Calculated properties

According to rigid-ion Morse (force field), GeSi3O8 (C2, No. 5) (+1% (001) biaxial strain) has an atomic volume of 14.9 Å3/atom.
According to PET-OMat-S (machine-learned potential), MnCr2O4 (I4_1md, No. 109) (+3% (100) biaxial strain) has an atomic volume of 11.8 Å3/atom. As measured, unstrained MnCr2O4 (Fd-3m) has a volume of 10.72 Å³/atom (diffraction).
At the GFN1-xTB (tight binding) level, Sn2Ge3Si3 (Cm, No. 8) (under uniaxial strain of -0.8% in the [001] direction) shows an atomic volume of 24.9 Å3/atom.
At the DFT (r2SCAN) level, NaZnAs (P4/nmm, No. 129) (+2.25% (001) biaxial strain) shows an atomic volume of 20.8 Å3/atom.
At the DFT-LDA level, cubic SrTiO3 (Pm-3m, No. 221) shows an atomic volume of 11.5 Å3/atom. When it is measured, the volume is 11.91 Å³/atom (diffraction).
At the DFT (PBEsol) level, In3GaP4 (Amm2, No. 38) shows an atomic volume of 24.0 Å3/atom.
At the DFT-LDA level, MgZn4S5 (I-4m2) shows an atomic volume of 19.4 Å3/atom.
At the CHGNet 0.3.0 (machine-learned potential) level, MgZnO2 (R-3m, No. 166) (-1% (0001) biaxial strain) shows an atomic volume of 9.8 Å3/atom.
According to DFT (PBE), Ta4C5 (I4/m, No. 87) (-1% (001) biaxial strain) has an atomic volume of 11.9 Å3/atom.
According to PBE+D3(BJ), MoReS4 (P-3m1, No. 164) has an atomic volume of 17.0 Å3/atom.
At the PET-MAD-S 1.6 (machine-learned potential) level, InGaAs2 (Cm, No. 8) shows an atomic volume of 25.5 Å3/atom.
According to rigid-ion Morse (force field), MgZn2O3 (Cm, No. 8) (under uniaxial strain of +0.8% in the [100] direction) has an atomic volume of 11.8 Å3/atom.
At the CHGNet 0.3.0 (machine-learned potential) level, Cs2SiF6 (Fm-3m, No. 225) (at 5 GPa) shows an atomic volume of 17.0 Å3/atom. Experiment gives Cs2SiF6 (Fm-3m) at ambient pressure a volume of 19.52 Å³/atom (diffraction).
At the DFT (PBE) level, AlIn (R-3m) shows an atomic volume of 22.3 Å3/atom.
At the DFT-LDA level, Pt4AgAuIn2 (P4/mmm, No. 123) shows an atomic volume of 16.0 Å3/atom.
At the DFT (r2SCAN) level, SnGeSi2O8 (C2, No. 5) shows an atomic volume of 15.1 Å3/atom.
According to DFT (PBEsol), LaMnZn2 (P4/mmm, No. 123) (AFM stacking of FM (100) layers) has an atomic volume of 18.4 Å3/atom.
At the rev-vdW-DF2 level, PbHgS2 (P3m1, No. 156) shows an atomic volume of 30.5 Å3/atom.
At the DFT (r2SCAN) level, BeSeO4 (I-4, No. 82) shows an atomic volume of 12.9 Å3/atom.
At the DFT (PBEsol) level, Ru2Ir5Co5 (P3m1) (+2% biaxial strain in the (10-10) plane) shows an atomic volume of 12.9 Å3/atom.
According to DFT (PBEsol), bcc Ru has an atomic volume of 13.6 Å3/atom. In experiments on Ru (P63/mmc), the volume is 13.55 Å³/atom (diffraction).
At the GFN1-xTB (tight binding) level, WSe3 (P6/mmm, No. 191) shows an atomic volume of 31.9 Å3/atom.
At the rigid-ion Morse (force field) level, MgO (Fm-3m, No. 225) (+1.5% (111) biaxial strain) shows an atomic volume of 9.7 Å3/atom. In experiments on unstrained MgO (Fm-3m), the volume is 9.34 Å³/atom (diffraction).
According to rSCAN, Sn5C7Si4 (P3m1, No. 156) has an atomic volume of 15.3 Å3/atom.
At the DFT (PBEsol) level, SrHg4S5 (R-3m, No. 166) shows an atomic volume of 21.6 Å3/atom.
According to PET-OMAD-S (machine-learned potential), TiTaRe2 (Pmmm, No. 47) (-1% (010) biaxial strain) has an atomic volume of 15.2 Å3/atom.
At the r2SCAN+rVV10 level, TaInSe2 (P-6m2, No. 187) shows an atomic volume of 23.5 Å3/atom.
According to TPSS, CsCl-type CsBr (Pm-3m) has an atomic volume of 42.1 Å3/atom.
At the DFT-LDA level, clausthalite (PbSe) (-0.5% (111) biaxial strain) shows an atomic volume of 27.3 Å3/atom. In experiments on unstrained PbSe (Fm-3m), the volume is 28.45 Å³/atom (120 K, diffraction).
At the DFT (PBEsol) level, ScInN2 (I4_1/amd, No. 141) (at 5 GPa) shows an atomic volume of 11.6 Å3/atom.
According to DFT (PBE), Li2Ni12As7 (P-6, No. 174) has an atomic volume of 13.3 Å3/atom.
According to PET-OMAD-S (machine-learned potential), CuBiS2 (Amm2, No. 38) has an atomic volume of 19.5 Å3/atom. Experiment gives CuBiS2 (Pnma) a volume of 21.85 Å³/atom (diffraction).